DFT results

With PBEsol, we obtain for IrSbP (P2₁/c) a V/N of 18.4 A^3/atom.

Calculations on CaRuPtSi₂ (I-4m2) with MACE-MPA-0 (machine-learned potential) yield a V/N of 17.1 A^3/atom.

With LDA, we obtain for ScAlN₂ (P2/m) a V/N of 9.6 A^3/atom.

Calculations on AsCl₂Br (P1) (P = 8 GPa) with LDA yield a V/N of 20.7 A^3/atom.

Calculations on cubic InN (under biaxial strain of -4.5% in the (110) plane) with PBEsol yield a V/N of 14.7 A^3/atom. In the lab, unstrained InN (P63mc) shows a volume of 15.39 Å³/atom (diffraction).

Calculations on Ti3Si (Pm-3n) with OFR2 yield a V/N of 15.3 A^3/atom.

Calculations on CoPtAl₂ (Pmc2₁) with HISS yield a V/N of 13.2 A^3/atom.

Calculations on Nb₄GaSiN₂ (P-6m2) with PET-OMat-S (machine-learned potential) yield a V/N of 14.2 A^3/atom.

With PBEsol, we obtain for Sr₂MnO₄ (I4/mmm) (under biaxial strain of +1.2% in the (100) plane) (remark: not the ground state) a V/N of 12.8 A^3/atom. When unstrained Sr2MnO4 (I4/mmm) is measured, the volume is 12.80 Å³/atom (diffraction).

With HSEsol, we obtain for GaAl₅NAs₅ (P3m1) a V/N of 20.2 A^3/atom.

With SOGGA, we obtain for NiPtBr6 (R-3) (remark: not the ground state) a V/N of 23.2 A^3/atom.

Calculations on Hf₂NbAlC₄ (Pmmm) with r2SCAN yield a V/N of 11.6 A^3/atom.